- MgVSbO₆ [Cm]: DFT (PBEsol) mean electron mass 2.75 electron masses
- CaAu₅Si₂ [Immm]: DFT-LDA density of states within about 0.2 eV of the Fermi level 0.315 states/eV per atom
- Cs₂CoH₄ [I4/mmm]: DFT (r2SCAN) largest spin moment on one atom 0.973 μB
- Hf2TiMoO8 [C2/m]: PET-OMat-S (machine-learned potential) (remark: without LO-TO splitting) top optical phonon 760 cm⁻¹
- ZrTa₂Al₄ [I4/mmm]: DFT (r2SCAN) (remark: doubtful: two programs disagree under PBEsol) extinction coefficient at 589 nm 2.981
- Ba₄Ta₂O₉ [P6₃/m], +2.4% uniaxial strain along [1-100]: DFT-LDA computed band gap 3.94 eV
- LaBi₂ [Pnma]: SevenNet-l3i5 (machine-learned potential) (remark: without LO-TO splitting) top optical phonon 104 cm⁻¹
- Cu₂ZnSnS₄ [Pmn2₁], -1.2% biaxial strain in the (010) plane: hybrid DFT (HSE06) longest distance from Cu to its first shell of neighbours 2.338 Å, strain normal to the (010) plane 1.020 %
- BaZnCdGa₂ [Imm2]: hybrid DFT (HSE06) elastic Debye temperature 254.4 K
- Sc₄ZrCd₅ [P4/mmm], on the lattice of Sc4ZrZn5: PET-OMAD-S (machine-learned potential) bulk modulus 145 GPa
- CsRbPdC₂ [P3m1]: DFT (r2SCAN) volume 28.1 Å³ per atom
- SbAsTe₃ [P2₁/m]: optB88-vdW computed smallest direct gap 0.574 eV
- La₄BiS₇ [P4̄m2]: hybrid DFT (HSE06) volume 23.9 Å³ per atom
- La₄Au₃Ga [Pmm2]: PET-OMat-S (machine-learned potential) volume 28.0 Å³ per atom
- In₄GeSb₂Se [I4̄2m]: vdW-DF2 volume 37.1 Å³ per atom
- Ca₄Sb₂S [I4̄2d], +0.5% biaxial strain in the (001) plane: DFT (PBEsol) computed band gap 1.06 eV
- Mg3LiAg2 [P4/mmm]: DFT (r2SCAN) energy of formation -0.18 eV per atom
- C10H12O8 [P-1]: r2SCAN+D3(BJ) (remark: doubtful) hole mass (harmonic mean over directions) 5.566 m_e
- B1 CdO, +1.6% biaxial strain in the (001) plane, other dimensions held: WC density of states within about 0.2 eV of the Fermi level 0.243 states/eV per atom, mean Fermi velocity 2.233 10⁵ m/s
- Sn4WSe10 [R3m]: r2SCAN+rVV10 density 6.571 g/cm³, mean distance to the nearest neighbour 2.707 Å, lattice constant a 3.670 Å, lattice constant c 94.17 Å, mean distance from the Sn site to its 6 nearest neighbours 2.728 Å
- Na₂FeGeS₄ [C2], spins up-up-down: DFT (PBEsol) (remark: doubtful: the gap is so narrow that the bands may be crossed or inverted) computed band gap 0.04 eV
- Lu2S3 [R-3m], +2% biaxial strain in the (0001) plane, other dimensions held: HSE06+D3 computed band gap 3.20 eV [measured: unstrained Lu2S3 (R-3c): band gap 3.2 eV]
- Li₂ZnBr₂I₂ [P1], +2% uniaxial strain along [010]: DFT (r2SCAN) volume 31.4 Å³ per atom
- Ta₄ZnPbC₂ [P6̄m2]: DFT (PBEsol) computed band gap 0.00 eV
- InC₄Se₂F₂ [P1̄]: SevenNet-l3i5 (machine-learned potential) (remark: doubtful: it includes the strain energy of another functional's geometry) energy of formation -0.28 eV per atom
- NbCu₂ [P6/mmm]: MACE-MPA-0 (machine-learned potential) elastic constant C44 35.48 GPa, Poisson's ratio (Hill average) 0.351, longitudinal speed of sound in a polycrystal 5.474 km/s, transverse speed of sound in a polycrystal 2.622 km/s, elastic Debye temperature 364.2 K
- Sr₂Pd₄As₃ [I4̄m2], at 4 GPa: mBEEF density of states within about 0.2 eV of the Fermi level 0.357 states/eV per atom
- Fe₃IrN [Pm3̄m]: DFT (PBEsol) (remark: without LO-TO splitting) top optical phonon 586 cm⁻¹
- TiVAl [I4mm]: MACE-MPA-0 (machine-learned potential) volume 15.6 Å³ per atom
- C₂Cl₄N₃P [Cmcm], at 1.5 GPa: r2SCAN+D4 mean electron mass 3.26 electron masses
- Mg₂RhAl₃ [R3̄m]: DFT (r2SCAN) energy of formation -0.46 eV per atom
- TaVCo₂ [P2₁/m], at 4 GPa: DFT (PBEsol) density of states within about 0.2 eV of the Fermi level 0.772 states/eV per atom